DFT results

| crystal | symmetry | system | measured | functional | mean atomic volume [Å3/atom] |
|---|---|---|---|---|---|
| KPd2As2 | I4/mmm, tetragonal | - | - | r²SCAN | 22.5 |
| Cs2NaLuF6 | Fm-3m | - | - | HSE06 | 18.6 |
| Tm2PdPt5B2 | P4mm | - | - | GGA-PBE | 15.8 |
| PtAu | P3m1, trigonal | - | - | r²SCAN | 16.4 |
| AgMnO4 | I-42m, tetragonal | - | AgMnO4 (P21/c): volume 13.93 Å³/atom (diffraction) | r2SCAN+rVV10 | 13.1 |
| Be4CN4 | Cmcm | - | - | GGA-PBE | 6.5 |
| KTeF7 | Cmcm | - | - | r²SCAN | 22.2 |
| PmSmN2 | R-3m, rhombohedral | - | - | r2SCAN+rVV10 | 16.3 |
| NaMn2N3 | C2/m | - | - | r²SCAN | 9.3 |
| AgNiF3 | C2/m, monoclinic | - | - | r2SCAN+U | 12.7 |
| MnZrS2 | P63/mmc, hexagonal | - | - | r²SCAN | 17.4 |
| Sb2O2(SO4) | P21212, orthorhombic | - | - | GGA-PBE | 20.6 |
| LiLaSi | P63/mmc, hexagonal | - | - | r²SCAN | 23.4 |
| Ba2BiO3I | P1, triclinic | - | - | r2SCANh | 29.1 |
| K2NaIrF6 | Fm-3m, cubic | - | - | r²SCAN | 14.7 |
| Ti4Se5 | P-1, triclinic | - | - | r²SCAN | 19.8 |
| TaFeRu2 | Fm-3m | - | - | GGA-PBE | 14.7 |
| BaSr5O6 | P4/mmm, tetragonal | - | - | HSE06 | 17.9 |
| tetragonal YC2 | I4/mmm, tetragonal | - | volume 13.95 Å³/atom (diffraction) | r²SCAN | 13.9 |
| AcPtGe | P-6m2, hexagonal | - | - | r²SCAN | 24.8 |
| Li3Mn2O5 | P-1, triclinic | - | - | r2SCAN+U | 8.6 |
| PdAlS2 | P21/m, monoclinic | - | - | r²SCAN | 18.6 |
| KSnAs | P63mc, hexagonal | - | volume 31.13 Å³/atom (diffraction) | GGA-PBE | 32.7 |
| LiGdSiS4 | I222, orthorhombic | - | - | r²SCAN | 20.7 |
| Ti5Nb8 | I4/m, tetragonal | - | - | GGA-PBE | 17.7 |
| NbNI | P4/nmm, tetragonal | - | - | r2SCAN+D4 | 20.5 |
| cubic CsK2Sb | - | - | - | HSE06 | 40.8 |
| ordered Hg0.5Zn0.5Po | P3221, trigonal | spin-unpolarized | - | r2SCAN+rVV10 | 30.6 |
| KCuIn2Se4 | Cc, monoclinic | - | - | r²SCAN | 28.7 |
| alpha-Ag3VO4 | - | - | volume 14.55 Å³/atom (153 K, diffraction) | r²SCAN | 14.7 |
| CuNi4O5 | C2/m | - | - | r2SCAN+rVV10 | 9.1 |
| CaZrTeO6 | Pc, monoclinic | - | - | r²SCAN | 13.2 |